Computed values

formula  symmetry  case  theory  remark  result  lab value
LuBiO2  No. 166  -  MACE-MPA-0 (machine-learned potential)  -  volume 17.6 A^3/atom  -
VZnCd2  No. 123  -  MACE-MPA-0 (machine-learned potential)  -  bulk modulus B0 74 GPa  -
CuCoS2  No. 194  -  DFT (r2SCAN)  -  calculated band gap 0.44 eV  -
Mg2Zn5S7  No. 160  -  MS1  -  calculated Eg^dir 2.892 eV  -
TiCoIrAg  P4222  -  DFT-PBEsol  -  D(E) averaged from about 0.4 eV below to about 0.4 eV above EF 0.804 states/eV per atom; spin polarization ratio near the Fermi energy -42.41 %; largest atomic spin magnetic moment 0.980 Bohr magnetons  -
Rb2SnBr2I2  No. 139  same cell size and shape as Rb2GeBr2I2  hybrid DFT (HSE06)  -  calculated band gap 1.07 eV  -
Sc3AlSe3S3  No. 146  -  MACE-MPA-0 (machine-learned potential)  without LO-TO splitting  top zone-centre optical mode 295 cm^-1  -
TiPt2Al4  No. 166  -  DFT (r2SCAN)  -  D(E) averaged from about 0.2 eV below to about 0.2 eV above EF 0.509 states/eV per atom; spin polarization ratio near the Fermi energy 63.43 %; largest atomic spin magnetic moment 0.728 Bohr magnetons  -
CF5NS2  P-1  at 6 GPa  rev-vdW-DF2  -  calculated band gap 2.59 eV  -
AlGa  R-3m  -  OFR2  -  calculated band gap 0.00 eV  -
Ti3Mo2Al  P4/mmm  -  DFT (r2SCAN)  -  ΔEf -0.25 eV per atom  -
In2GaTeSe2  No. 8  -  PET-OMat-S+D3(BJ) (machine-learned potential)  -  ΔEf -0.42 eV per atom  -
Cu2MnSbS4  Fmm2  spins up-up-down  DFT-PBEsol  -  net spin moment 0.15 μ_B/atom  -
Co3Au3Ag2  No. 6  -  DFT-PBEsol  -  ΔEf 0.31 eV per atom  -
Zr5In2C3  No. 166  -  hybrid DFT (HSE06)  -  D(E) averaged from about 0.2 eV below to about 0.2 eV above EF 0.202 states/eV per atom  -
TiNb2AlC2  No. 194  [1-100]–[0001] shear strain: +3.38%  hybrid DFT (HSE06)  -  D(E) averaged from about 0.4 eV below to about 0.4 eV above EF 0.228 states/eV per atom  -
iron monoboride  No. 63  +1.5% strain applied along the [010] axis  r2SCAN-L  -  net spin moment 0.73 μ_B/atom  FeB (Pnma): net moment 0.55 μB/atom (from magnetic isotherms, on a polycrystal)
Y2Co3NiSi4  No. 21  -  PET-OMat-S (machine-learned potential)  without LO-TO splitting  top zone-centre optical mode 400 cm^-1  -
Hf3Zr3PtSb2  No. 189  -  hybrid DFT (HSE06)  -  volume 21.5 A^3/atom  -
ordered Sn0.5Si2.5C  No. 25  -  DFT-PBEsol  -  volume 14.5 A^3/atom  -
SrIrGe3  No. 107  +1.5% strain applied along the [110] axis  DFT (r2SCAN)  -  D(E) averaged from about 0.2 eV below to about 0.2 eV above EF 0.324 states/eV per atom; E_strained − E_unstrained 1.426 meV/atom; uniaxial stress σ (positive in tension) 1.543 GPa  -
LaNi2S4  No. 88  opposite spins on successive (110) layers  hybrid DFT (HSE06)  doubtful: the cells may differ in a second way, such as a distortion that only some of them made, so their differences needn't come from the stated change  energy with respect to the ferromagnetically initialized state -141.7 meV per Ni atom  -
LuGaO3  C2/m  -  DFT (r2SCAN)  -  a 11.34 Å; unit-cell parameter b 3.198 Å; c-axis lattice parameter 6.888 Å; density 8.040 g/cm³; mean nearest-neighbor separation 2.000 Å; angle between the a and c axes of the conventional cell 104.5 °  LuGaO3 (phase not stated): density 8.8 g/cm³
BeCu2ZrS4  No. 121  -  DFT-PBEsol  doubtful  hole eff. mass (directional harmonic avg.) 1.012 mₑ  -